Computed values

Calculations on tetragonal AgIn in No. 123 (-1% biaxial strain in the (100) plane) with GGA-PBE yield a minimum optical phonon frequency ω_min at the Γ point (imaginary modes negative) of 70.25 cm-1.
Calculations on rhombohedral Bi3InS3Se3 in No. 160 (-1% biaxial strain in the (001) plane) with PET-MAD-S 1.6+D3(BJ) (machine-learned potential) yield an atomic volume of 26 Å3/atom.
With r²SCAN, we obtain for a freestanding sheet of Hf3S10Zr2 (+0.5% uniaxial strain along a shortest lattice vector) (remark: doubtful) an effective mass of electrons of 0.55 m0.
Measurements on unstrained O2Si (P42/mnm) find an optical gap of 8.75 eV (single crystal, 290 K, optical absorption threshold). With r2SCAN+D3(BJ), we obtain for β-quartz O2Si (+1.5% uniaxial strain along [1-100]) a computed smallest direct gap of 6.521 eV.